DFT results

Within PBEsol+D3, BaSiF6 (barium fluosilicate) [R-3m, rhombohedral] (remark: doubtful: it includes the strain energy of another functional's geometry) is found to have a ΔHf of -3.80 eV/atom. In the lab, BaSiF6 (R-3m) shows a formation enthalpy of -2894 kJ/mol (298 K).
HgTe [P3221] (+1% biaxial strain in the (11-20) plane) was studied in DFT-HSE06, where its cell volume per atom equals 33.7 Å3/atom. Measurements on unstrained HgTe (F-43m) find a volume of 33.70 Å³/atom (diffraction).